DFT (PBE) predicts that Ag2In (P63/mmc) has a ΔH_f of -0.01 eV/atom.
DFT (PBE) predicts that La2Co2Pt4P3 (I41/amd) has a ΔH_f of -0.92 eV/atom.
DFT (r2SCAN) gives ordered Mg0.5Zn0.5O (R-3m) (remark: doubtful: it includes the strain energy of another functional's geometry) a ΔH_f of -2.29 eV/atom.
DFT (PBEsol) predicts that ordered Na0.5Li0.5Ti2O4 (F-43m) (remark: doubtful: it includes the strain energy of another functional's geometry) has a ΔH_f of -2.85 eV/atom.
revTPSS gives Ti2Ni2GeSi (Pmn21) (remark: doubtful: it includes the strain energy of another functional's geometry) a ΔH_f of -0.84 eV/atom.
r2SCAN+D3(BJ) predicts that InTe (R3m) (remark: doubtful: it includes the strain energy of another functional's geometry) has a ΔH_f of -0.45 eV/atom. Measurements on InTe (I4/mcm) find a formation enthalpy of -17.2 kcal/mol (298 K).
DFT-LDA predicts that Sr2GaTaO6 (P4/mbm) (remark: doubtful: it includes the strain energy of another functional's geometry) has a ΔH_f of -3.12 eV/atom.
DFT (PBEsol) gives PtAs2 (Pa-3) a ΔH_f of -0.55 eV/atom. Experimentally, PtAs2 (Pa-3) has a formation enthalpy of -175.7 kJ/mol (powder, 298 K, torsion effusion decomposition pressures).
revPBE gives Mg3B5C (Amm2) (remark: doubtful: it includes the strain energy of another functional's geometry) a ΔH_f of -0.11 eV/atom.
DFT (PBEsol) gives RbScOSe (Pmm2) a ΔH_f of -1.93 eV/atom.
DFT (PBEsol) gives ordered Sn2.5Ge1.5Pb (Cm) a ΔH_f of 0.12 eV/atom.
r2SCAN+rVV10 predicts that Ni6MoSi6 (P6/mmm) has a ΔH_f of -0.47 eV/atom.
PET-MAD-S 1.6 (machine-learned potential) gives ordered Sc0.125Ga0.375Al0.5N (Pm) a ΔH_f of -1.28 eV/atom.
DFT (PBEsol) gives SnPb2C3 (Imm2) a ΔH_f of 1.22 eV/atom.
PET-MAD-S 1.6 (machine-learned potential) gives ordered Mg0.25Hg0.75S (Amm2) a ΔH_f of -0.58 eV/atom.
r2SCAN+D3(BJ) predicts that GaB4N3As2 (Cm) has a ΔH_f of -0.27 eV/atom.
SevenNet-l3i5 (machine-learned potential) gives Cr3Si-type Ti3Pt a ΔH_f of -0.69 eV/atom.
DFT (PBEsol) gives ReRu (R-3m) a ΔH_f of 0.05 eV/atom.
DFT-LDA predicts that Bi2WO6 (Aea2) has a ΔH_f of -2.01 eV/atom. Experimentally, Bi2WO6 (Pca21) has a formation enthalpy of -1.659 eV/atom (oxide-melt solution calorimetry).
DFT (PBEsol) predicts that Ni3Si5As (P3m1) has a ΔH_f of -0.37 eV/atom.
DFT-LDA gives Li3InN2 (I41/amd) (remark: doubtful: it includes the strain energy of another functional's geometry) a ΔH_f of -0.34 eV/atom.
PET-OMat-S (machine-learned potential) predicts that Hg2SnSe2Te (I4/mmm) has a ΔH_f of -0.12 eV/atom.
PET-OMAD-S (machine-learned potential) gives ordered Ge2.5Si0.5N4 (Pm) a ΔH_f of -0.37 eV/atom.
vdW-DF2 gives SrCuN (P63/mmc) a ΔH_f of -0.43 eV/atom.
rSCAN gives Mo2Ti2CN3 (Pmm2) (remark: doubtful: it includes the strain energy of another functional's geometry) a ΔH_f of -1.01 eV/atom.
DFT (PBEsol) predicts that Sr2CaHf3O9 (P4/mmm) has a ΔH_f of -3.34 eV/atom.
revPBE gives Zr4Nb2C3N3 (P3m1) (remark: doubtful: it includes the strain energy of another functional's geometry) a ΔH_f of -1.13 eV/atom.
PW91 predicts that BC2P (P2221) has a ΔH_f of 0.17 eV/atom.
DFT-LDA gives K2PbZnAs2 (P-6m2) a ΔH_f of -0.20 eV/atom.
MACE-MPA-0+D3(BJ) (machine-learned potential) gives KLiS2 (P63/mmc) a ΔH_f of -0.88 eV/atom.
DFT (PBE) predicts that YLaAl2Si2 (Imm2) has a ΔH_f of -0.65 eV/atom.
DFT (r2SCAN) gives ordered PtSSe0.5Te0.5 (P3m1) (remark: doubtful: it includes the strain energy of another functional's geometry) a ΔH_f of 0.08 eV/atom.